Calculated properties

Calculations on C22H36N2O8S2 in P-1 with r²SCAN yield a r²SCAN bandgap excluding SOC of 3.27 eV.

Calculations on ZnTe (zinc telluride) in P-3m1 with r²SCAN yield a r²SCAN bandgap excluding SOC of 1.27 eV. When ZnTe (cubic, F-43m) is measured, the band gap is 2.26 eV (300 K).

Calculations on BiAgTl2F6 in C2/m with r²SCAN yield a r²SCAN bandgap excluding SOC of 2.58 eV.

With r²SCAN, we obtain for HgLiRbF4 in P2_1/m a r²SCAN bandgap excluding SOC of 3.18 eV.

Calculations on Tl5SbS4Cl2 in Amm2 with r²SCAN yield a r²SCAN bandgap excluding SOC of 1.50 eV.

With r²SCAN, we obtain for Na5BiP4O14 in P-1 a r²SCAN bandgap excluding SOC of 5.12 eV.

With r²SCAN, we obtain for weissbergite (thallium antimony disulfide) in P-1 a r²SCAN bandgap excluding SOC of 1.53 eV. In experiments on it, the band gap is 1.42 eV (thermal gap, conductivity vs temperature).

Calculations on LiAlSiO4·H2O in Pna21 with r²SCAN yield a r²SCAN bandgap excluding SOC of 5.54 eV.

Calculations on ZnLiRbS2 in I-4m2 with r²SCAN yield a r²SCAN bandgap excluding SOC of 3.13 eV.

With r²SCAN, we obtain for SnCaF4 in P4/mmm a r²SCAN bandgap excluding SOC of 3.74 eV.

Calculations on AlGaAu2Se4 in I-4 with r²SCAN yield a r²SCAN bandgap excluding SOC of 0.19 eV.

With r²SCAN, we obtain for Ge2SiS6 in Ibam a r²SCAN bandgap excluding SOC of 1.99 eV.

With r²SCAN, we obtain for Nb2Te3O11 in P2_12_12 a r²SCAN bandgap excluding SOC of 3.03 eV.

Calculations on Cs4Bi2CdCl12 in R-3m with r²SCAN yield a r²SCAN bandgap excluding SOC of 3.36 eV. Experiment gives it an optical gap of 3.33 eV (powder, diffuse reflectance).

Calculations on MoCdPoO6 in P-42_1m with r²SCAN yield a r²SCAN bandgap excluding SOC of 3.17 eV.

With r²SCAN, we obtain for Ba2C4O4N4 in P-1 a r²SCAN bandgap excluding SOC of 4.85 eV.

Calculations on ScLaRb2Se4 in P2/m with r²SCAN yield a r²SCAN bandgap excluding SOC of 2.02 eV.

Calculations on HfRa2S4 in I4/mmm with r²SCAN yield a r²SCAN bandgap excluding SOC of 1.29 eV.

With r²SCAN, we obtain for TeSe2 in P-3m1 a r²SCAN bandgap excluding SOC of 0.17 eV.

With r²SCAN, we obtain for Ti2La6O5S8 in P2_1/m a r²SCAN bandgap excluding SOC of 1.70 eV.

Calculations on KNaPa2O6 in R3 with r²SCAN yield a r²SCAN bandgap excluding SOC of 3.47 eV.

With r²SCAN, we obtain for InCuTeS in I2_12_12_1 a r²SCAN bandgap excluding SOC of 0.24 eV.

Calculations on bixbyite diindium trioxide with r²SCAN yield a r²SCAN bandgap excluding SOC of 1.66 eV. When it is measured, the optical gap is 3.75 eV (undoped).

Calculations on Pb5Te4S in R-3m with r²SCAN yield a r²SCAN bandgap excluding SOC of 0.89 eV.

Calculations on hexagonal cesium cadmium tribromide with r²SCAN yield a r²SCAN bandgap excluding SOC of 3.58 eV. In experiments on it, the optical gap is 4.1 eV (experimental value quoted from earlier work).

With r²SCAN, we obtain for Sr2CaP2 in Cmc21 a r²SCAN bandgap excluding SOC of 1.73 eV.

With r²SCAN, we obtain for C10H14N2O4 in P-1 a r²SCAN bandgap excluding SOC of 1.43 eV.

With r²SCAN, we obtain for AuLaS2 in C2/m a r²SCAN bandgap excluding SOC of 1.67 eV.

With r²SCAN, we obtain for In2Pb3Cl8 in C2/m a r²SCAN bandgap excluding SOC of 2.46 eV.

Calculations on C30H36B2O4 in P-1 with r²SCAN yield a r²SCAN bandgap excluding SOC of 3.23 eV.

Calculations on TaSb3O8 in P1 with r²SCAN yield a r²SCAN bandgap excluding SOC of 2.60 eV.

With r²SCAN, we obtain for Ba5SeS4 in Immm a r²SCAN bandgap excluding SOC of 2.47 eV.